Calculated properties

Calculations on Mn3O4 in I41/amd with HSE06 hybrid DFT yield a calculated Eg of 2.93 eV.
With HSE06 hybrid DFT, we obtain for rutile MnF2 in P42/mnm a low-frequency dielectric constant of 7.5.
With r2SCAN, Reuss's bound at 300 K, we obtain for orthorhombic BaV2O6·H2O in P2_12_12_1 a bulk modulus B of 31 GPa.
Calculations on VMoO5 in P4/n with revPBE yield a V spin magnetic moment ms of 0.52 μB. In experiments on VMoO5 (P4/n), the ordered moment is 0.41 μB (for V, 2 K, neutron powder diffraction).